gamma-titanium aluminide, -1.5% biaxial strain in the (001) plane | EAM (force field) | wavenumber of the lowest-lying optical phonon at the Brillouin zone centre (negative if imaginary): 271.6 1/cm
WVC$_{2}$ [P$\bar{6}$m2] | GGA-PBEsol | v$_{t}$ (polycrystal): 3.268 km s⁻¹ | Debye characteristic temperature from elastic data: 488.7 K
AlBP$_{2}$ [P$\bar{4}$m2] | GGA-PBEsol | mean atomic volume: 15.7 Å³/atom
Na$_{2}$LiY$_{3}$S$_{6}$ [C2/m] | PET-OMAD-S (machine-learned potential) | v$_{t}$ (polycrystal): 2.905 km s⁻¹ | Debye characteristic temperature from elastic data: 345.9 K
WC-type niobium nitride [P$\bar{6}$m2], +2% uniaxial strain along [11-20] | GGA-PBEsol | DOS within ~0.2 eV of E$_{F}$: 0.115 states/eV per atom | Drude plasma energy ħω_p averaged over directions: 1.708 eV | direction-averaged ρλ: 59.11 10⁻¹⁶ Ω m² | E$_{strain}$: 6.743 meV atom⁻¹ | σ (uniaxial, tension positive): 9.703 GPa [experiment: NbN (Fm-3m): plasma energy = 8.89 eV (film, Drude-Lorentz fit to a published dielectric function)]
lithium fluoride | PET-OMAD-S (machine-learned potential) | K$_{0}$: 86 GPa [experiment: bulk modulus = 69.58 GPa (NaCl structure, 298 K, from single-crystal elastic constants)]
CuRh [P4/mmm] | WC (remark: doubtful: it includes the strain energy of another functional's geometry) | mixing energy relative to Rh and Cu in the Fm$\bar{3}$m structure: 159.8 meV atom⁻¹
TaWSi$_{4}$ [Cmmm] | r²SCAN | DOS within ~0.2 eV of E$_{F}$: 0.218 states/eV per atom | Drude plasma energy ħω_p averaged over directions: 4.423 eV | direction-averaged ρλ: 17.91 10⁻¹⁶ Ω m²